MgCdSn2O6 [#146], under biaxial strain of -0.75% in the (10-10) plane by PBEsol+D3 → me* 0.22 m_0
SnSi3 [#42], uniaxial strain ∥ [001]: +1% by LDA → lowest zone-centre optic mode frequency (negative when imaginary) 98.75 1/cm
CSi5 [#156] by r2SCAN (remark: doubtful: it includes the strain energy of another functional's geometry) → heat of formation 0.27 eV per atom
hexagonal lanthanum oxide [#164] by PET-OMAD-S (machine-learned potential) (remark: doubtful: it relaxed to a cell whose proportions differ from the given one's by over 8%) → lowest zone-centre optic mode frequency (negative when imaginary) 115.8 1/cm
Sm-type lithium by PBEsol → theoretical E_gap 0.00 eV; vs lab value: band gap = 0 eV (a metal, no gap)
In3Al2GaSb3As3 [#8] by PBEsol → volume per atom 28.6 Å^3/atom
double perovskite Sr2VMoO6 by PBEsol (remark: not the ground state; doubtful) → Poisson's ratio (Voigt–Reuss–Hill average) 0.281, longitudinal acoustic velocity (polycrystalline average) 7.526 km s⁻¹, transverse wave speed cT in a polycrystalline solid 4.156 km s⁻¹, elastic Debye temperature θD 607.6 K
Li8IrO6 [#148], pressure: 2.5 GPa by PBEsol → volume per atom 8.2 Å^3/atom
NaO [P-62m], -2.4% biaxial strain in the (11-20) plane, other dimensions held by PBE0@PBE → theoretical E_gap 4.72 eV
hafnium disulfide, two-dimensional structure by r2SCAN → electron affinity χ 5.03 eV
Al2B3N3P2 [#8], pressure: 5 GPa by PBE → theoretical Eg (direct) 1.534 eV
molybdenum phosphide [#187] by PBEsol → average DOS within approximately ±0.2 eV of the Fermi level 0.382 states/eV per atom, mean Fermi speed 6.343 10⁵ m/s
InNaO [P4/mmm] by MACE-MPA-0 (machine-learned potential) → second-order elastic constant C44 31.78 GPa, Poisson's ratio (Voigt–Reuss–Hill average) 0.244, longitudinal acoustic velocity (polycrystalline average) 4.691 km s⁻¹, transverse wave speed cT in a polycrystalline solid 2.730 km s⁻¹, elastic Debye temperature θD 352.5 K
Ba3RhSbO7 [#107] by PBEsol → volume per atom 15.0 Å^3/atom
Mo4Cr4CN7 [#156], biaxially strained by +2% in the (0001) plane, cell otherwise fixed by PBE (remark: doubtful) → mean distance to the closest neighbouring atom 2.106 Å, min. Cr–1NN distance 2.061 Å, longest Cr–neighbour distance in the first coordination sphere 2.092 Å
KInClBr [#99] by PBEsol → volume per atom 27.9 Å^3/atom